First-principles data

* MgTiVN₃ (space group P6₃mc): r2SCAN meta-GGA cell volume per atom 9 Å³/atom
* Cs2DyAg3Te4 (space group Pnma): r2SCAN+rVV10 rigidity modulus 14 GPa, Young's modulus 38 GPa
* Pd₅SnSi (space group P4/mmm): r2SCAN, from the optical spectrum free-carrier plasma energy 3.57 eV
* ReB2-type ruthenium diboride(202̄1) surface: r2SCAN meta-GGA surface energy γ 2.4 J/m2
* trifluorosulfonium tetrafluoroborate (space group R3m): HSE06+D3 cell volume per atom 15 Å³/atom; vs experiment: (SF3)(BF4) (Pnma): volume 13.77 Å³/atom (diffraction)
* güggenite (Cu₂MgO₃): r2SCAN+U+rVV10 magnetic moment 0.0 μB per atom
* VFeAl₄ (space group P4/mmm): r2SCAN meta-GGA magnetic moment 0.0 μB per atom
* LuOF (space group F-43m), (111) surface: r2SCAN meta-GGA (remark: may be polar) surface energy γ 1.2 J/m2
* CsCl-type HfCo: r2SCAN+rVV10, for the best-conducting or the mean polarisation (remark: above a zero of ε1 at 1.37 eV that is too damped to count) first plasmon energy Ep (best-conducting or mean polarisation) 18.20 eV
* SrSnN₂ (space group R3̄m), carriers: electrons, per-atom: 0.1: r2SCAN meta-GGA superconducting critical temperature Tc with 0.1 added electrons per atom in r2SCAN 15.7 K, r2SCAN-based critical temperature for superconductivity in anisotropic theory under n-type doping of 0.1 electrons per atom 16.2 K, λ (r2SCAN, electron doping of 0.1 e/atom) 0.86, r2SCAN logarithmically averaged phonon energy ħω_log with 0.1 added electrons per atom 25.9 meV
* La₃Y₉Sc₇Ga₁₂SbO₄₈(112̄0) surface (space group R3): r2SCAN meta-GGA surface energy γ 1.4 J/m2
* Tl₂AgBrCl₂ (space group Pnma): r2SCAN with the gap of HSE06, with independent particles extinction coefficient κ of the film at a wavelength of 193 nm 1.38, real part of the film's complex refractive index at 193 nm 2.54
* GaAlGe₂Si₄Te₂ (space group R3m): HSE06 hybrid DFT minimum vertical separation between the two lowest conduction bands near the CBM (HSE06, up to 5 eV) 0.09 eV
* lanthanum beryllate(111̄) surface (space group C2/c): r2SCAN meta-GGA surface energy γ 1.2 J/m2
* beta-silver gallium oxide: phonons at Γ and the response to a field (r2SCAN) static relative permittivity supplied to AMSET 10.4, effective energy of the polar optical phonons 45 meV
* Li₂MgSe₂ (space group P3̄m1), bands: hse06, direction: fastest, kelvin: 300, field: 100, length: 50: ensemble Monte Carlo (on r2SCAN's valleys corrected by HSE06) (remark: with couplings borrowed from higher states) mean electron velocity over the first 50 nm of travel (E = 100 kV/cm) 0.82 10⁷ cm/s, electron mobility parallel to the electric field (Monte Carlo) 110 cm² V⁻¹ s⁻¹
* Cu₂MgTi₂Ta₂O₁₂ (space group Pnnn): r2SCAN+U magnetic moment 0.0 μB per atom
* cubic spinel zinc germanate: r2SCAN meta-GGA cell volume per atom 10 Å³/atom; vs experiment: Zn2GeO4 (R-3): volume 13.41 Å³/atom (diffraction)
* Na3Y2ScS6 (space group C2/m): r2SCAN meta-GGA cell volume per atom 22 Å³/atom
* AgBe3AlO5 (space group R3m): r2SCAN meta-GGA ρ_calc 4.75 g/cc, decomposition energy (negative if stable) 23 meV per atom, atomization energy per atom 5.84 eV per atom
* h-BN-type magnesium oxide, wavelength: 213, thickness: 1000, diameter: 30, bias: 2, gap: HSE06, bands: semilocal: HSE06, without spin-orbit coupling theoretical bandgap of the photodiode absorber 5.05 eV
* chromium vanadate (space group Pnc2): r2SCAN+U with independent particles and r2SCAN+U's gap, where absorption reaches 1 per μm (remark: by direct transitions alone, 0.28 eV above the indirect gap) photon energy at which the absorption coefficient reaches 1 μm⁻¹ 1.13 eV
* calcium silicon nitride (space group I4̄2d), gap: G0W0: MPB, on r2SCAN with the gap of G₀W₀@r2SCAN lower wavelength bound of a waveguide's anomalous-dispersion regime 536 nm
* Mg2Al2B6O (space group R-3m), spin-orbit: if heavy: phonons alone in r2SCAN, at 300 K phonon-limited electrical resistivity at 300 K (r2SCAN, including any spin-orbit correction) 3.89 μΩ-cm, r2SCAN electron mean free path at 300 K, including any spin-orbit correction 70.4 nm